{"formula": "Os₂Hf", "sg": "P6₃/mmc", "case": "+1.5% uniaxial strain along [11-20]", "xc": "MACE-MPA-0 (machine-learned potential)", "ΔE vs. the undeformed cell [meV per atom]": 2.767, "uniaxial tensile stress (negative in compression) [GPa]": 3.509}
{"formula": "AlScN₂", "sg": "P4/mmm", "xc": "PET-OMAD-S+D3(BJ) (machine-learned potential)", "volume [A^3/atom]": 9.7}
{"formula": "Zn₂Cd₂S₃Se", "sg": "Cm", "xc": "PBEsol", "formation energy from the elements [eV atom⁻¹]": -0.66}
{"formula": "cubic perovskite potassium trifluoromagnesate", "sg": "Pm-3m", "case": "+3.6% biaxial strain in the (001) plane, other dimensions held", "xc": "PBE", "softest optical mode frequency at q = 0 (negative if unstable) [1/cm]": 115.3, "average electronic part of the relative permittivity": 2.021, "n_avg (long-wavelength limit, mean over directions)": 1.422, "birefringence (n_e − n_o)": -0.004, "measured": "unstrained KMgF3 (Pm-3m): electronic permittivity = 1.85 (single crystal, infrared reflectivity at room temperature), refractive index = 1.404 (powder, at 589 nm, grain immersion)"}
{"formula": "AlNi₂", "sg": "P-3m1", "case": "+2% biaxial strain in the (11-20) plane", "xc": "LDA", "theoretical band-gap energy [eV]": 0.00}
{"formula": "Zn₄TeSSe₂", "sg": "P3m1", "case": "-2% biaxial strain in the (0001) plane", "xc": "r²SCAN", "hole effective mass (harmonic mean over directions) [m₀]": 0.319, "ΔE vs. the undeformed cell [meV per atom]": 7.825, "average in-plane stress (σ_xx + σ_yy)/2 (tensile > 0) [GPa]": -2.712}
{"formula": "ZnHgCdSe₃", "sg": "P3m1", "xc": "PBE", "incompressibility [GPa]": 47}
{"formula": "NbLaPb₂O₆", "sg": "Pmm2", "xc": "TPSS", "theoretical band-gap energy [eV]": 1.97}
{"formula": "SrCdNF", "sg": "R3m", "xc": "SevenNet-0 (machine-learned potential)", "remark": "doubtful: it relaxed to a cell whose proportions differ from the given one's by over 8%", "formation energy from the elements [eV atom⁻¹]": -1.30}
{"formula": "B₃NPAs", "sg": "P3m1", "xc": "PBE", "density ρ [g cm⁻³]": 3.971, "mean nearest-neighbor separation [Å]": 1.812, "unit-cell parameter a [Å]": 3.111, "cell length c [Å]": 7.601, "mean first-shell distance ⟨R⟩ for the B site [Å]": 1.897}
{"formula": "β-zirconium chloronitride", "xc": "LDA", "volume [A^3/atom]": 16.5, "measured": "volume = 17.29 Å³/atom (diffraction)"}
{"formula": "Sc2O2Te", "sg": "I4/mmm", "xc": "PW91", "remark": "doubtful: the gap is so narrow that the bands may be crossed or inverted", "theoretical direct gap E_g,dir [eV]": 1.691}